Simulation summary

At the r2SCAN+rVV10 level, 4Hb-tantalum diselenide (space group P6_3/mmc) shows a largest atomic moment of 0.32 μB, a magnetisation of 0.00 T, a size of the spin polarisation at Fermi level of 0.00 % and a lead of parallel spins over the best other order of -20 meV per magnetic atom.

At the r2SCAN+U level, CsNaMnAs2O6 (space group P2_1/c) shows a largest atomic moment of 4.07 μB, a magnetisation of 0.00 T and a lead of parallel spins over the best other order of -2 meV per magnetic atom.

According to r2SCAN+rVV10, La16CoTe15 (space group Im-3m) has a largest atomic moment of 1.18 μB, a magnetisation of 0.00 T, a size of the spin polarisation at Fermi level of 0.00 % and a lead of parallel spins over the best other order of -35 meV per magnetic atom.

According to DFT-r2SCAN, Ti3CuAu2 (space group Pmma) (remark: the magnetic order is undecided) has a largest atomic moment of 0.93 μB, a magnetisation of 0.00 T and a size of the spin polarisation at Fermi level of 0.00 %.

According to DFT-r2SCAN, CaLaSi2 (space group Pmmn) (remark: the magnetic order is undecided) has a largest atomic moment of 0.17 μB, a magnetisation of 0.06 T, a size of the spin polarisation at Fermi level of 21 % and a lead of parallel spins over the best other order of 2 meV per magnetic atom.

At the DFT-r2SCAN level, V2CN (space group P6_3/mmc) (remark: the magnetic order is undecided) shows a largest atomic moment of 0.63 μB, a magnetisation of 0.24 T, a size of the spin polarisation at Fermi level of 21 % and a lead of parallel spins over the best other order of 2 meV per magnetic atom.

At the DFT-r2SCAN level, Lu2Cu3O7 (space group Pnnm) (remark: the magnetic order is undecided) shows a largest atomic moment of 0.68 μB, a magnetisation of 0.09 T, a size of the spin polarisation at Fermi level of 55 % and a lead of parallel spins over the best other order of 0.0 meV per magnetic atom.

According to DFT-r2SCAN, Ni3Zn (space group Pm-3m) has a largest atomic moment of 0.54 μB, a magnetisation of 0.39 T, a size of the spin polarisation at Fermi level of 57 % and a lead of parallel spins over the best other order of 49.4 meV per magnetic atom.

According to DFT-r2SCAN, Ti16Ru15Sb (space group R3m) has a largest atomic moment of 1.18 μB, a magnetisation of 0.00 T, a size of the spin polarisation at Fermi level of 0.00 % and a lead of parallel spins over the best other order of -10 meV per magnetic atom.

According to DFT-r2SCAN, Zr2Fe (space group I4/mcm) has a largest atomic moment of 2.27 μB, a magnetisation of 0.32 T, a size of the spin polarisation at Fermi level of 28 % and a lead of parallel spins over the best other order of 16 meV per magnetic atom.

According to DFT-r2SCAN, Mn2Co4AlSb (space group I41/amd) has a largest atomic moment of 3.24 μB, a magnetisation of 1.19 T, a size of the spin polarisation at Fermi level of 75 % and a lead of parallel spins over the best other order of 140 meV per magnetic atom.

According to r2SCAN+U, Co4B6O13 (space group I-43m) has a largest atomic moment of 2.52 μB, a magnetisation of 0.00 T and a lead of parallel spins over the best other order of -13 meV per magnetic atom.

At the DFT-r2SCAN level, NbMoNi3Si (space group P6_3mc) shows a largest atomic moment of 0.57 μB, a magnetisation of 0.37 T, a size of the spin polarisation at Fermi level of 28 % and a lead of parallel spins over the best other order of 14 meV per magnetic atom.

At the DFT-r2SCAN level, RhV7S14 (space group P-3) (remark: the magnetic order is undecided) shows a largest atomic moment of 1.32 μB, a magnetisation of 0.20 T and a lead of parallel spins over the best other order of -11 meV per magnetic atom.

At the DFT-r2SCAN level, Magnéli phase V8O15 shows a largest atomic moment of 1.14 μB, a magnetisation of 0.51 T, a size of the spin polarisation at Fermi level of 100 % and a lead of parallel spins over the best other order of 14 meV per magnetic atom.

According to r2SCAN+U+rVV10, ferric arsenate (FeAsO4) (space group Pnma) has a largest atomic moment of 3.96 μB, a magnetisation of 0.00 T and a lead of parallel spins over the best other order of -64 meV per magnetic atom. In the lab, FeAsO4 (P21/c) shows an ordered moment of 4.01 μB (for Fe, 4.2 K, time-of-flight neutron powder diffraction).